C5H3N2S2 (P21): calculated and measured properties

Volume
- calculated, r2SCAN+rVV10: 11.57 Å³/atom
- lab: 12.43 Å³/atom (296 K, diffraction)